Simulation summary

SevenNet-l3i5 (machine-learned potential) run on In2Al3N4Sb [R3m] (remark: doubtful: it relaxed to a cell whose proportions differ from the given one's by over 8%) finished: energy of formation = -0.32 eV/atom
r2SCAN meta-GGA run on orthorhombic silver aluminate (remark: without LO-TO splitting) finished: top optical phonon = 871 cm-1; vs observed: AgAlO2 (3-layer polytype, R-3m): highest zone-centre phonon 711 cm⁻¹ (powder, Raman)
PET-OMAD-S (machine-learned potential) run on BaMg4Ga2Pb [P4/mmm] finished: elastic constant C44 = 31.82 GPa, Poisson's ratio (Hill average) = 0.228, longitudinal speed of sound in a polycrystal = 3.905 km/s, transverse speed of sound in a polycrystal = 2.317 km/s, elastic Debye temperature = 259.0 K
SOGGA run on Ba2YAsO6 [Fm-3m] finished: volume = 13.5 Å³/atom
DFT (PBEsol) run on Hf2MoIn [P4/mmm], P = 2 GPa (remark: without LO-TO splitting) finished: top optical phonon = 199 cm-1
PET-OMat-S (machine-learned potential) run on Zr2TiAu [P4/mmm], +1.6% equibiaxial strain in (100), other strain components zero (remark: without LO-TO splitting) finished: top optical phonon = 225 cm-1
MACE-MPA-0 (machine-learned potential) run on ordered RuGe0.5Si0.5 [Fm-3m] (remark: without LO-TO splitting) finished: top optical phonon = 259 cm-1
HSE06 hybrid DFT run on Na2AcYS4 [P2/m] finished: lattice constant a = 7.102 Å, lattice constant b = 4.160 Å, lattice constant c = 7.232 Å, density = 4.051 g/cm³, mean distance to the nearest neighbour = 2.852 Å, β of the conventional cell = 109.9 °